Experimentally, unstrained Ta2O5 (Amm2) has a band gap of 4.0 eV (powder, diffuse reflectance).
Task: estimate the r²SCAN result for Ta2O5 [Cmmm] (+0.8% uniaxial strain along [100]).
Answer: calculated electronic band gap 2.60 eV

Task: estimate the SevenNet-0 (machine-learned potential) result for Cd4As2S [No. 156].
Answer: formation energy per atom -0.18 eV atom⁻¹

Q: What does PET-MAD-S 1.6 (machine-learned potential) give for La3PbC [No. 221]?
A: The bulk modulus B_0 is 65 GPa.

Task: estimate the GGA-PBEsol result for Mg6ZnO7 [C2/m] (-0.5% biaxial strain in the (100) plane).
Answer: unit cell dimension a 9.913 Å, b-axis lattice constant 2.970 Å, c lattice constant 8.903 Å, theoretical density 4.115 g/cc, mean nearest-neighbor separation 2.094 Å and shortest bond length from Zn to its first coordination sphere 2.121 Å